According to r2SCAN+D3(BJ), lithium metaarsenite (LiAsO<sub>2</sub>) (P3m1) has a V/N of 12.8 A^3/atom.
According to DFT-PBE, rutile cobaltous fluoride has a V/N of 12.0 A^3/atom. When it is measured, the volume is 11.68 Å³/atom (diffraction).